Calculated properties

| crystal | symmetry | functional | result | measured |
|---|---|---|---|---|
| Cu₂Be₃O₄ | No. 166 | r²SCAN+U | calculated least direct gap 2.55 eV | - |
| CsI₂Cl₅ | No. 2 | HSE06 | calculated least direct gap 2.61 eV; calculated band gap with spin-orbit coupling 2.47 eV | - |
| LiTiWCo₂As₃ | No. 156 | HSE06 | calculated least direct gap 1.40 eV | - |
| SrZn₂Sb₂ | No. 139 | HSE06 | calculated least direct gap 0.34 eV | SrZn2Sb2 (P-3m1): band gap 0.27 eV (polycrystal, thermal gap from the Seebeck maximum) |